DFT results

LDA gives AsGa2AlP4 (P-4m2) an enthalpy of formation of -0.2 eV per atom. PBEsol gives NiAs-type zirconium monotelluride a volume per atom of 23 A^3/atom. In experiments on ZrTe (P63/mmc), the volume is 22.75 Å³/atom (diffraction). PBEsol gives ZrGe3O8 (Cmmm) a Debye characteristic temperature from elastic data of 672.5 K. PBE+D3(BJ) gives Ta2Mo2S5Se3 (Pm) (sheared by +3% between the [100] and [010] axes) a mean nearest-neighbour distance of 2.447 Å, a minimum first-shell distance around Ta of 2.421 Å and a maximum first-shell bond length around tantalum of 2.590 Å. PBE gives Ge4SSe2Te (Pm) (under biaxial strain of +1% in the (001) plane) a computed energy band gap of 0.7 eV. MACE-MPA-0 (machine-learned potential) predicts that cubic MgTi2O4 (under biaxial strain of +2% in the (001) plane) has an E_strained − E_unstrained of 5.295 meV per atom and an average in-plane normal stress (+ tensile, − compressive) of 3.681 GPa. GW (G0W0@PBE) gives In2GaAlN4 (Cm) a computed minimum direct energy gap of 1.221 eV. rVV10 gives Sn4C3Ge (P3m1) a volume per atom of 20 A^3/atom. PW91 predicts that PrN2 (Fm-3m) (at 6 GPa) has an average DOS within approximately ±0.2 eV of the Fermi level of 1.645 states/eV per atom and an average Fermi velocity of 2.449 10⁵ m/s. PBEsol gives Y2CO (R-3m) (remark: without LO-TO splitting) a highest Γ-point phonon frequency of 563 cm⁻¹. optB88-vdW predicts that ScAuTi2O6 (I-42m) has a hole effective mass (harmonic mean over directions) of 1.151 m_e. r2SCAN gives YTaAg3Ga3 (P-4m2) (+0.5% biaxial strain in the (110) plane) a volume per atom of 18 A^3/atom. PBE predicts that monoclinic HfO2 (P21/c) (+1.2% biaxial strain in the (001) plane) has an effective mass of electrons of 1.39 m_e. PBE+D3(BJ) gives Hg2OI (C2/c) (under uniaxial strain of +1.6% in the [100] direction) a unit-cell edge length a of 18.21 Å, a cell parameter along the b axis of 6.967 Å, a lattice parameter c of 6.629 Å, a density of 8.782 g/cm^3, a mean nearest-neighbour distance of 2.389 Å and a minimum first-shell distance around O of 2.135 Å. As measured, Hg2OI (C2/c) has a = 17.603, b = 6.981, c = 6.701 Å (crystal structure determination, on the paper's own axes). PBE+D3(BJ) gives Mg4ZnSe5 (I4/m) a C13 of 32.26 GPa, a C33 of 135.2 GPa, a C44 of 46.10 GPa, a polycrystalline Poisson's ratio ν (Hill average) of 0.210, a polycrystalline longitudinal elastic wave velocity v_l of 5.337 km/s and a polycrystalline transverse sound velocity of 3.234 km/s. SevenNet-l3i5 (machine-learned potential) gives HfSn3S8 (I-42m) an enthalpy of formation of -0.5 eV per atom. r2SCAN predicts that wurtzite indium(III) antimonide (P63mc) has a volume per atom of 35 A^3/atom. Experimentally, InSb (F-43m) has a volume of 33.98 Å³/atom (diffraction). AM05 predicts that Sr2ZrSnO6 (Fm-3m) (remark: doubtful: it includes the strain energy of another functional's geometry) has an enthalpy of formation of -2.9 eV per atom. LDA gives niobium(IV) carbide (NbC) (P63/mmc) a lowest optical-branch frequency at the BZ center (negative for an imaginary mode) of 244.5 cm⁻¹. vdW-DF-cx gives alpha-SnO (P4/nmm) an enthalpy of formation of -1.4 eV per atom. When it is measured, the formation enthalpy is -285.8 kJ/mol (298 K, Barin thermochemical tables). PET-OMat-S (machine-learned potential) gives NaSmS2 (P4/mmm) (under biaxial strain of -0.8% in the (001) plane) an E_strained − E_unstrained of 1.250 meV per atom and an average in-plane normal stress (+ tensile, − compressive) of -1.085 GPa. PET-OMat-S (machine-learned potential) predicts that TiSn2 (I4/mcm) has an enthalpy of formation of -0.2 eV per atom. SCAN predicts that TiMo (Cmmm) has an average DOS within approximately ±0.2 eV of the Fermi level of 1.144 states/eV per atom and an average Fermi velocity of 4.537 10⁵ m/s. MACE-MPA-0 (machine-learned potential) gives rutile titania (P42/mnm) a ΔE vs. anatase of 29.34 meV per atom. RPBE gives tungsten digermanide (WGe2) (I4/mmm) a volume per atom of 16 A^3/atom. CHGNet 0.3.0 (machine-learned potential) gives diamond (carbon) (under biaxial strain of -1% in the (001) plane) a lowest optical-branch frequency at the BZ center (negative for an imaginary mode) of 1017 cm⁻¹. PET-OMat-S (machine-learned potential) gives MnAu (R-3m) (remark: not the ground state) an enthalpy of formation of 0.1 eV per atom. WC predicts that K2WCl6 (Fm-3m) has an average DOS within approximately ±0.2 eV of the Fermi level of 1.038 states/eV per atom. PBEsol predicts that spinel iron thiochromite (Fd-3m) (2.5 GPa) has a largest atomic spin magnetic moment of 2.923 μ_B. In experiments on FeCr2S4 (Fd-3m), the ordered moment is 3.69 μB (for Fe, at 4 K, by neutron diffraction, on a powder). MACE-MPA-0 (machine-learned potential) gives WMo2 (Fmmm) (under uniaxial strain of -1% in the [010] direction) an E_strained − E_unstrained of 1.599 meV per atom and a stress along the uniaxial loading direction (positive for tension) of -3.257 GPa. r2SCAN gives TaCu (R-3m) (remark: doubtful: it includes the strain energy of another functional's geometry) an enthalpy of formation of 0.3 eV per atom. SevenNet-l3i5 (machine-learned potential) predicts that alpha-cristobalite SiO2 (P41212) (+1% uniaxial strain along [001]) has an E_strained − E_unstrained of 0.219 meV per atom and a stress along the uniaxial loading direction (positive for tension) of 0.461 GPa.